DFT results

Q: What does DFT-PBE give for iron monoantimonide (P63/mmc, hexagonal)?
A: The volume is 17.5 Å³/atom.

Q: What does DFT-PBE give for ordered In0.5Ga0.5P0.5Sb0.5 (P3m1, trigonal) (under biaxial strain of +1% in the (0001) plane)?
A: The energy relative to the unstrained cell is 1.764 meV/atom and the mean in-plane stress, positive in tension is 1.235 GPa.

Q: What does DFT-PBE give for HfTi2VO8 (Cm, monoclinic) (under biaxial strain of -1.5% in the (001) plane)?
A: The volume is 12.5 Å³/atom.

Task: estimate the DFT-PBE result for AgZnF3 (Cmcm, orthorhombic) (pressurized to 16 GPa).
Answer: volume 11.2 Å³/atom
Experimentally, AgZnF3 (Pm-3m) at ambient pressure has a volume of 11.77 Å³/atom (diffraction).

Q: What does DFT-PBE give for D022 titanium trialuminide (-0.8% uniaxial deformation along [110])?
A: The lowest optical phonon at the zone centre (negative if imaginary) is 196.2 cm⁻¹.

Task: estimate the DFT-r2SCAN result for K2WOF4 (Cmcm, orthorhombic).
Answer: volume 17.1 Å³/atom

Task: estimate the BLYP result for YGaAl2N4 (Pm, monoclinic).
Answer: formation energy -1.31 eV/atom

Q: What does DFT-r2SCAN give for titanium orthosilicate (Cmmm, orthorhombic) (under biaxial strain of +2% in the (001) plane)?
A: The energy relative to the unstrained cell is 9.533 meV/atom and the mean in-plane stress, positive in tension is 8.532 GPa.

Task: estimate the LAK result for NiAs-type molybdenum mononitride.
Answer: volume 10.3 Å³/atom
In experiments on MoN (P63mc), the volume is 10.01 Å³/atom (diffraction).

Task: estimate the WC result for YGa3InN5 (Imm2, orthorhombic).
Answer: calculated band gap 0.70 eV

Q: What does RPBE give for IrAl2 (P4/mmm, tetragonal)?
A: The volume is 17.6 Å³/atom.

Task: estimate the DFT-PBEsol result for B3 aluminum phosphide.
Answer: static dielectric constant 10.5
When it is measured, the static permittivity is 9.8 (300 K).

Task: estimate the DFT-PBE result for ordered W0.125Mo0.875N (P3m1, trigonal) (under biaxial strain of -1.5% in the (0001) plane).
Answer: volume 9.9 Å³/atom

Task: estimate the revPBE result for ordered Cd0.5Zn0.5Te (P3m1, trigonal).
Answer: volume 34.4 Å³/atom

Q: What does DFT-PBE give for AlAgTe2 (P-421m, tetragonal)?
A: The volume is 26.3 Å³/atom.
Experiment gives AlAgTe2 (I-42d) a volume of 29.31 Å³/atom (diffraction).

Task: estimate the DFT-r2SCAN result for YV2F11 (I4/mcm, tetragonal).
Answer: magnetic moment 0.14 μB/atom